At the PBEsol+D3(BJ) level, an atomically thin sheet of PbI$_2$ [P6$_3$mc] (N = 2 layers) shows an ionization energy of 6.27 eV. At the HSE06 level, an atomically thin sheet of BiSbTe$_3$ (+0.8% in-plane biaxial strain) (remark: doubtful) shows an ionization energy of 5.48 eV. According to PBE+D4, Na$_2$ClBr (11-20) [R-3m] (d$_{slab}$ = 4.0 Å) has an ionization energy of 6.31 eV. At the HSE06@PBE level, tetragonal SiS$_2$ (110) (d$_{slab}$ = 8.0 Å) shows an ionization energy of 7.52 eV. At the r²SCAN+D3(BJ) level, a sheet of 2H-SnS2 [P-3m1] (2 layers) shows an ionization energy of 7.05 eV. In experiments on SnS2 (P-3m1), the ionisation energy is 6.44 eV (single crystal, 300 K, slight surface contamination, possible band bending, XPS). According to HSE06@PBE, CdGeP$_2$ chalcopyrite (110) (d$_{slab}$ = 8.1 Å) has an ionization energy of 5.80 eV. At the PBE+D3(BJ) level, a sheet of 3R-MoS2 [R3m] (1 layer) shows an ionization energy of 5.92 eV. In the lab, MoS2 (2H monolayer, P63/mmc) shows an ionisation energy of 6.02 eV (monolayer, UPS). At the PBE level, an atomically thin sheet of TiSnS$_4$ shows an ionization energy of 6.42 eV. At the HSE06@PBE level, the (0001) facet of low quartz (SiO$_2$) (d$_{slab}$ = 9.1 Å) shows an ionization energy of 9.73 eV. In experiments on SiO2 (amorphous), the ionisation energy is 9.4 eV. At the PBE level, PbGe (110) [F-43m] (d$_{slab}$ = 4.6 Å) shows an ionization energy of 4.33 eV. At the r2SCAN level, Cs$_3$CoF$_6$ (110) [Fm-3m] (d$_{slab}$ = 10.2 Å) (remark: not the ground state; doubtful: the run may have ended in a false, metastable or unconverged electronic or spin state) shows an ionization energy of 4.92 eV. According to WC, cubic BP (110) (d$_{slab}$ = 6.4 Å) has an ionization energy of 5.76 eV.